IrKCs<sub>2</sub>O<sub>6</sub> (Fm-3m) was studied in TASK (remark: doubtful), where its directionally averaged hole effective mass (harmonic mean) equals 6.200 mₑ.
LiICl2 (P63/mmc) was studied in r2SCAN+SOC, where its theoretical band gap E<sub>g</sub> equals 1.01 eV.
Sr2Ti2Sb2OF2 (I4/mmm) (-1% biaxial strain in the (001) plane) was studied in optB88-vdW, where its average DOS within approximately ±0.2 eV of the Fermi level equals 0.419 states/eV per atom, its energy difference ΔE with respect to the unstrained lattice equals 1.949 meV/atom and its average in-plane normal stress (+ tensile, − compressive) equals -1.596 GPa.
Within r²SCAN, InCuAu<sub>2</sub> (Fm-3m) is found to have an average DOS within approximately ±0.2 eV of the Fermi level of 0.252 states/eV per atom, a Fermi velocity averaged over the Fermi surface of 13.95 10⁵ m/s and a structural energy difference relative to the Pmmn form of 21.42 meV/atom.
Within EAM (force field), Al<sub>7</sub>Cu<sub>5</sub> (Amm2) (remark: without LO-TO splitting) is found to have an ω<sub>max</sub>(Γ) of 309 cm⁻¹.
Within TASK, ZrPtS4 (C2/m) is found to have a theoretical band gap E<sub>g</sub> of 1.57 eV.
Mo<sub>3</sub>CrC<sub>2</sub>N<sub>2</sub> (P-6m2) was studied in PBEsol (remark: doubtful: two programs disagree under PBEsol), where its 589 nm extinction coefficient equals 3.503 and its 193 nm extinction coefficient equals 2.233.
Within PET-MAD-S 1.6 (machine-learned potential), ordered Si<sub>0.5</sub>Sn<sub>0.5</sub> (P3m1) (-0.75% biaxial strain in the (0001) plane) is found to have an energy difference ΔE with respect to the unstrained lattice of 1.176 meV/atom and an average in-plane normal stress (+ tensile, − compressive) of -0.932 GPa.
Within PBEsol, RuAl2 (I4/mmm) (-2% uniaxial strain along [110]) is found to have a theoretical band gap E<sub>g</sub> of 0.00 eV. When unstrained RuAl2 (Fddd) is measured, the band gap is 0.3 eV (polycrystal, 95% dense, Arrhenius fit of resistivity above 500 K).
NbF<sub>5</sub> (P4/n) was studied in HSE06+D3, where its cell volume per atom equals 14.5 Å³/atom. When NbF5 (C2/m) is measured, the volume is 14.72 Å³/atom (diffraction).
ordered TiSi<sub>0.75</sub>Ge<sub>0.25</sub> (P2/m) was studied in PET-OMAD-S (machine-learned potential), where its B<sub>0</sub> equals 127 GPa.
Within r2SCAN+rVV10, C<sub>14</sub>H<sub>26</sub>PdO<sub>6</sub> (P-1) (remark: doubtful) is found to have an average electron effective mass of 5.36 mₑ.
Within r²SCAN, In<sub>4</sub>Mg<sub>4</sub>Ge (Cm) is found to have an average of the 12 shortest interatomic distances from the Ge site of 3.206 Å.
FeNaCs<sub>2</sub>Br<sub>6</sub> (Fm-3m) was studied in HSE06 (remark: not the ground state), where its heat of formation equals -1.51 eV atom⁻¹.
Within r²SCAN, Cu<sub>4</sub>P<sub>3</sub>S<sub>4</sub> (P-1) (-1.6% biaxial strain in the (001) plane) is found to have a lattice parameter a of 6.235 Å, a unit-cell parameter b of 6.747 Å, a cell length c of 10.32 Å, a calculated density of 4.007 g/cm3, an average nearest-neighbor distance ⟨d<sub>NN</sub>⟩ of 2.142 Å and a min. Cu–1NN distance of 2.185 Å.
Within RPA@r2SCAN, ZnPt<sub>2</sub>Sc (P4/mmm) (remark: doubtful: it includes the strain energy of another functional's geometry) is found to have a heat of formation of -1.01 eV atom⁻¹.